Calculated properties

Within RPBE, cubic AlAs in F-43m is found to have a lattice parameter a of 5.769 Å. Measurements on it find a = 5.66 Å (cubic, single crystal, 300 K).
Within r2SCAN+rVV10, Y-substituted AlN in the rocksalt structure (Y cation-site fraction 25%) (0 GPa, Al36Y12N48 quasirandom supercell, single configuration) (remark: not checked against measurements) is found to have a lattice parameter a of 4.334 Å.
Within r2SCAN, gadolinium- and scandium-doped Pca2_1 ZrO2 with the two dopants on 6.25% and 6.25% of the cation sites respectively and 3.12% of the O sites vacant for charge compensation (0 GPa, Zr28Gd2Sc2O62 quasirandom supercell, single configuration) (remark: not checked against measurements; a more distorted form of the stress-free polar phase is lower) is found to have a lattice parameter a of 5.285 Å, a b of 5.090 Å and a unit-cell edge c of 5.139 Å.
zinc- and silicon-codoped wurtzite GaN, with 8.33% and 8.33% of cation sites occupied, respectively ((0001) layer biaxially strained by -2%, one Ga40Zn4Si4N48 quasirandom cell, no configurational averaging) was studied in r2SCAN (remark: not checked against measurements), where its lattice parameter a equals 3.106 Å and its unit-cell edge c equals 5.219 Å.
Within LDA, polar orthorhombic (Pca21) HfO2 with Si on 6.25% of the cation sites and uncompensated vacancies on 1.56% of the O sites (stress-free, one quasi-random Hf30Si2O63 cell) (remark: not checked against measurements) is found to have a lattice parameter a of 5.191 Å, a b of 4.945 Å and a unit-cell edge c of 4.954 Å.
AlN with 16.7% cation-site La doping in the layered-hexagonal (h-BN-type) phase, layers held planar (εxx = εyy = -2% referred to the wurtzite phase's (0001) plane, one SQS realization, Al40La8N48) was studied in r2SCAN+rVV10 (remark: not checked against measurements), where its lattice parameter a equals 3.180 Å and its unit-cell edge c equals 5.548 Å.
Within r2SCAN, hexagonal BaZnSn in P63/mmc is found to have a lattice parameter a of 4.692 Å and a unit-cell edge length c of 9.985 Å. In the lab, it shows a = 4.699, c = 9.843 Å (diffraction).
Within r2SCAN+rVV10, B-substituted Ga0.75Sc0.25N in the rocksalt structure (B cation-site fraction 2.08%) (0 GPa, Ga35Sc12BN48 quasirandom supercell, single configuration) (remark: not checked against measurements) is found to have a lattice parameter a of 4.292 Å.